Computed values

NpGa3 (P4/mmm) (+0.75% uniaxial strain along [110]) was studied in PBEsol+SOC (remark: not the ground state), where its density of states within about 0.4 eV of the Fermi level equals 1.524 states/eV per atom, its largest spin moment on one atom equals 3.030 μB and its largest orbital moment on one atom, in size equals 3.032 μB. Experiment gives unstrained NpGa3 (Pm-3m) an ordered moment of 1.5 μB (for Np, Mössbauer spectroscopy).
Within vdW-DF-cx, Ba2IrRhSb2F2 (P-4m2) (remark: doubtful: it includes the strain energy of another functional's geometry) is found to have an energy of formation of -1.86 eV per atom.
Sc2NiAl4Ge2 (I4/mmm) was studied in WC (remark: doubtful: it includes the strain energy of another functional's geometry), where its energy of formation equals -0.62 eV per atom.
Rb4HfSe4 (I-42m) was studied in MGGAC, where its theoretical smallest direct gap equals 3.409 eV.
Within HSE06, CsTaH6 (R-3) is found to have a theoretical smallest direct gap of 2.384 eV.
YScAlIn3Te6 (P1) was studied in r2SCAN, where its volume equals 32.2 Å³ per atom.
PtCoNi (P3m1) was studied in r2SCAN, where its lattice constant a equals 2.630 Å, its lattice constant c equals 12.60 Å, its density equals 13.76 g/cm³ and its mean distance to the nearest neighbour equals 2.501 Å.
Mg2WMoN4 (P-6m2) was studied in r2SCAN, where its density equals 8.246 g/cm³, its mean distance to the nearest neighbour equals 2.130 Å, its lattice constant a equals 2.912 Å and its mean distance from the Mg site to its 6 nearest neighbours equals 2.148 Å.
Within optB88-vdW, ordered HfSe0.75S0.25 (C2) (remark: doubtful: it includes the strain energy of another functional's geometry) is found to have an energy of formation of -1.28 eV per atom.
Within vdW-DF-C09, ordered ZnPb2I5.5Br0.5 (Pm) is found to have a theoretical smallest direct gap of 1.675 eV.
Within LAK, Sc2TiIn (P4/mmm) is found to have an energy of formation of -0.19 eV per atom.
Mg2AgO6Br (R3) was studied in r2SCAN (remark: doubtful: the cell's symmetry or starting geometry may have kept it from a lower structure), where its density of states within about 0.2 eV of the Fermi level equals 0.901 states/eV per atom.
Within MACE-MPA-0 (machine-learned potential), CdSbTe2Cl (C2/m) is found to have a lowest optical phonon at the zone centre (negative if imaginary) of 22.64 cm⁻¹.
Within PBEsol, Mn3FeCo2Ni6 (Pmm2) (-2% biaxial strain in the (001) plane) is found to have a volume of 10.4 Å³ per atom.
Ta8Ni (I4/mmm) was studied in MACE-MPA-0 (machine-learned potential), where its shear modulus (Hill average) equals 55.53 GPa, its Young's modulus (Hill average) equals 152.8 GPa, its elastic constant C11 equals 265.4 GPa, its elastic constant C12 equals 174.2 GPa, its elastic constant C13 equals 175.5 GPa and its elastic constant C33 equals 257.3 GPa.
ordered Cd2Sn0.5Si0.5O4 (P3m1) was studied in SevenNet-l3i5+D3(BJ) (machine-learned potential), where its energy of formation equals -1.50 eV per atom.